According to r2SCAN, ErFeIr(013) surface (No. 74) has an electron work function of 3.69 eV. At the r2SCAN level, SrGaGe(0001) surface (No. 194) shows an E_surf of 0.86 J m-2. At the r2SCAN level, Pt2MnAl(112) surface (No. 139) shows an E_surf of 1.49 J m-2. At the HSE06 level, Sr2GaTaO6 (No. 127) shows a formation energy per atom of -2.83 eV/atom. At the r2SCAN level, CrRe2O8 (No. 164) (remark: the magnetic order is undecided) shows a largest atomic magnetic moment of 2.03 Bohr magnetons, a magnetization of 0.14 T, an absolute spin polarisation at the Fermi level of 100 % and a magnetic energy difference ΔE = E_other − E_FM (lowest-energy other order) of 1 meV per magnetic atom. At the r2SCAN level, Ni2AlSi3 (No. 115) shows an average energy of a set of vacancies of 1.66 eV. At the PBEsol level, LaRhGe (No. 62) shows a formation energy per atom of -0.92 eV/atom. At the r2SCAN level, Sr9Ca17CdO27(11-23) surface (No. 160) (remark: perhaps lowered by a distortion) shows an E_surf of 1.50 J m-2. At the r2SCAN+U level, LiCrTiO4 (No. 74) shows an average volume per atom of 10.3 Å³ per atom. According to r2SCAN, Sc2Ti2N3(11-3) surface (No. 12) has an electron work function of 2.91 eV. According to r2SCAN, the (001) surface of SrPd4Si4 (I4/m) has an E_surf of 1.03 J m-2. According to r2SCAN, Sc16MgAl47 (No. 139) has a formation energy per atom of -0.47 eV/atom. At the r2SCAN level, Ag2ZnIn2S5 (No. 20) shows a magnetization M of 0.00 Bohr magnetons per atom. At the r2SCAN level, the (001) surface of GeSCl2 (Pnna) shows an E_surf of 0.01 J m-2. At the r2SCAN level, TiFe6Ge6 (No. 191) shows an average volume per atom of 13.6 Å³ per atom. As measured, it has a volume of 13.37 Å³/atom (diffraction). At the r2SCAN level, Zr3TaC2N2(01-18) surface (No. 166) (remark: on (01−18), O next to Zr, H to C) shows an adsorption energy ΔE_ads of H2O dissociated into neighboring fragments, calculated with r2SCAN of -1.32 eV. According to HSE06, Ba2Cd(BO3)2 (No. 12) has a formation energy per atom of -2.55 eV/atom. At the r2SCAN0 level, Pd8Pt7NbF48 (No. 148) (remark: the magnetic order is undecided) shows a magnetization M of 0.23 Bohr magnetons per atom. At the r2SCAN level, ScHf3N4 (No. 65) shows a shear modulus of 181 GPa and a modulus of elasticity in tension of 442 GPa. At the r2SCAN level, V6CoNi (No. 200) shows a shear modulus of 110 GPa and a modulus of elasticity in tension of 283 GPa. According to PBEsol, CaLu2O4 (Pnma) has a hydrogenic donor binding energy of 23.3 meV, an orbit radius of a donor electron in the hydrogenic model of 10.8 Å and a static permittivity ε_s in the screened Coulomb potential of a point charge of 27.9. At the r2SCAN level, Pb16Ti15TcO48 (I4mm) shows a magnetization M of 0.00 Bohr magnetons per atom. According to r2SCAN, Fe2Co (No. 63) has a shear modulus of 107 GPa and a modulus of elasticity in tension of 271 GPa. According to r2SCAN+rVV10, a neutral Te vacancy in LuBiTe3 (R3m) (Te-rich) has an E_form of 2.05 eV.